First-principles data

Within r2SCAN meta-GGA, In₂AlP₃ (indium aluminum phosphide) (P3m1, no. 156) is found to have a c33 of 146.7 GPa, a c44 of 34.25 GPa, a Voigt-Reuss-Hill Poisson ratio ν_VRH of 0.276, an empirically predicted hardness HV of 5.914 GPa, an isotropic aggregate VP of 5.594 km/s and a transverse sound velocity vt of the polycrystalline aggregate of 3.110 km/s.
Ga2O3 (R-3) was studied in DFT (PBEsol), where its c33 equals 251.8 GPa, its c44 equals 61.78 GPa, its Voigt-Reuss-Hill Poisson ratio ν_VRH equals 0.288, its isotropic aggregate VP equals 6.898 km/s, its transverse sound velocity vt of the polycrystalline aggregate equals 3.763 km/s and its Debye temperature from elastic wave velocities equals 576.6 K. Experiment gives Ga2O3 (C2/m) a Poisson's ratio of 0.31 (single crystal, resonant ultrasound spectroscopy) and a Debye temperature of 738 K.
Within DFT (PBE), wurtzite BP (P6₃mc, no. 186) is found to have a c33 of 450.2 GPa, a c44 of 134.6 GPa, a Voigt-Reuss-Hill Poisson ratio ν_VRH of 0.123, an empirically predicted hardness HV of 24.60 GPa, an isotropic aggregate VP of 11.33 km/s and a transverse sound velocity vt of the polycrystalline aggregate of 7.429 km/s. In the lab, BP (F-43m) shows a Poisson's ratio of 0.15 (polycrystal, derived from nanoindentation modulus and X-ray bulk modulus) and a Vickers hardness of 28 GPa (polycrystal, load 10 N, Vickers microhardness).
KBiS₂ (potassium bismuth sulfide) (R3̄m, no. 166) was studied in DFT-LDA, where its c33 equals 73.03 GPa, its c44 equals 34.68 GPa, its Voigt-Reuss-Hill Poisson ratio ν_VRH equals 0.266, its isotropic aggregate VP equals 4.135 km/s, its transverse sound velocity vt of the polycrystalline aggregate equals 2.334 km/s and its Debye temperature from elastic wave velocities equals 261.4 K.
Within DFT (PBE), PdPtSe2 (P-3m1) is found to have a c33 of 156.4 GPa, a c44 of 5.63 GPa, a Voigt-Reuss-Hill Poisson ratio ν_VRH of 0.458, an isotropic aggregate VP of 3.570 km/s, a transverse sound velocity vt of the polycrystalline aggregate of 0.994 km/s and a Debye temperature from elastic wave velocities of 126.1 K.
KLiTa₂O₆ (potassium lithium tantalum oxide) (R3, no. 146) was studied in DFT (PBEsol), where its c33 equals 39.66 GPa, its c44 equals 12.01 GPa, its Voigt-Reuss-Hill Poisson ratio ν_VRH equals 0.291, its isotropic aggregate VP equals 4.029 km/s, its transverse sound velocity vt of the polycrystalline aggregate equals 2.188 km/s and its Debye temperature from elastic wave velocities equals 294.2 K.
hcp Mg (relaxed from hcp) was studied in DFT (PBE), where its c33 equals 70.69 GPa, its c44 equals 22.07 GPa, its relative total energy (P63/mmc phase taken as zero) equals -7.91 meV per atom, its Voigt-Reuss-Hill Poisson ratio ν_VRH equals 0.256, its isotropic aggregate VP equals 6.118 km/s and its transverse sound velocity vt of the polycrystalline aggregate equals 3.504 km/s. When it is measured, the C33 is 61.7 GPa (experimental value quoted from the AIP Handbook), the C44 is 16.8 GPa (hcp, single crystal, 298 K), the Poisson's ratio is 0.29 (isotropic), the longitudinal speed of sound is 5.77 km/s (polycrystal, 295 K) and the transverse speed of sound is 3050 m/s (mean value).
CaAlSiH (P3m1, no. 156) was studied in rVV10, where its c33 equals 62.30 GPa, its c44 equals 34.36 GPa, its Voigt-Reuss-Hill Poisson ratio ν_VRH equals 0.213, its isotropic aggregate VP equals 6.803 km/s, its transverse sound velocity vt of the polycrystalline aggregate equals 4.106 km/s and its Debye temperature from elastic wave velocities equals 519.5 K.
Within DFT (PBE), Al2AsBi (P-4m2) (on the lattice of Al2AsSb) is found to have a c33 of 88.85 GPa, a c44 of 37.95 GPa, a Voigt-Reuss-Hill Poisson ratio ν_VRH of 0.292, an isotropic aggregate VP of 4.414 km/s, a transverse sound velocity vt of the polycrystalline aggregate of 2.392 km/s and a Debye temperature from elastic wave velocities of 265.9 K.
Within PBE+D3(BJ), In4TeSeS2 (P3m1) is found to have a c33 of 34.56 GPa and a c44 of 11.00 GPa.
CdI2-type MgBr₂ was studied in PBE+D3(BJ), where its c33 equals 21.91 GPa, its c44 equals 5.06 GPa and its Voigt-Reuss-Hill Poisson ratio ν_VRH equals 0.259.
TlInTe3 (R3m) was studied in DFT-LDA, where its c33 equals 69.14 GPa, its c44 equals 6.40 GPa and its Voigt-Reuss-Hill Poisson ratio ν_VRH equals 0.397.